Calculated properties

formula; symmetry; method; energy of formation [eV/atom]; measured
BN; Pm; HSE; -1.3; BN (phase not stated): formation enthalpy = -252 kJ/mol (298 K)
KBeBAs2; I-4m2; r2SCAN+rVV10; -0.1; -
Ca2TiSnSi2O10; P-1; HSE; -2.9; -
Ge7Se; P2/m, #10; HSE; 0.0; -
Zn2BeO3; Cmc2_1, #36; r²SCAN; -2.1; -
Ti4Pd; I4/mmm; r²SCAN; -0.2; -
sodium cuprate(III); P2_1/c, #14; r2SCAN+U; -1.1; -
Heusler Co2MnGa; -; r²SCAN; -0.2; formation enthalpy = -120 kJ/mol (powder, 298 K, high-temperature direct synthesis calorimetry)
KYHf3CN4; R3m, #160; r²SCAN; -1.5; -
VB4; Pnnm, #58; r²SCAN; -0.3; -
Cu2CdSiP4; Pc, #7; r²SCAN; -0.1; -
YReBeB3; Pbam, #55; r²SCAN; -0.5; -